First-principles data

## TaW4 (I4/mmm, No. 139)
EAM (force field) results
single-crystal elastic constant C44: 143.7 GPa
Voigt-Reuss-Hill Poisson ratio ν_VRH: 0.293
longitudinal sound velocity vl (polycrystalline): 4.955 km s⁻¹
vt (polycrystal): 2.683 km s⁻¹
Debye temperature (elastic): 352.3 K
measured: Ta0.20W0.80 (alloy, A2 (bcc), Im-3m): Debye temperature 354 K (calorimetric, low-temperature limit)

## ScHfTi2C4 (P2/m, No. 10)
LDA results
remark: doubtful: it includes the strain energy of another functional's geometry
heat of formation: -0.76 eV atom⁻¹

## CaMg2Ga4 (I4/mmm, No. 139)
r²SCAN results
heat of formation: -0.26 eV atom⁻¹

## Au2SiS3 (Cc, No. 9)
PBEsol results
theoretical band gap Eg: 1.49 eV

## ZrTiGe (I4/mmm, No. 139)
SevenNet-l3i5 (machine-learned potential) results
remark: without LO-TO splitting
maximum zone-center phonon frequency (no LO-TO splitting): 260 cm-1

## YSc5AlN7 (R3m, No. 160)
HSE06 results
theoretical smallest valence-to-conduction band gap at the same k-point: 2.037 eV
directional harmonic mean hole mass ⟨1/mh*⟩⁻¹: 0.393 mₑ

## TeSe2 (C2, No. 5)
rVV10 results
remark: doubtful: it relaxed to a cell whose proportions differ from the given one's by over 8%
theoretical band gap Eg: 0.37 eV

## Ni4CuAl3 (P4/mmm, No. 123)
TM results
theoretical band gap Eg: 0.00 eV

## rock-salt MgS (Fm-3m)
PET-MAD-S 1.6 (machine-learned potential) results
remark: without LO-TO splitting
maximum zone-center phonon frequency (no LO-TO splitting): 240 cm-1
measured: highest zone-centre phonon 240 cm⁻¹ (infrared spectroscopy)

## Ti3Ta3C2N4 (P3m1, No. 156), using the Ti3V3C2N4 cell parameters
HSE06 results
theoretical band gap Eg: 0.00 eV

## Sr3Ga3Ge2SbO14 (P321, No. 150)
DD-r²SCANH+SOC results
theoretical band gap Eg: 6.74 eV

## VO (P-62m, No. 189)
BLYP results
magnetic moment: 0.46 Bohr magnetons per atom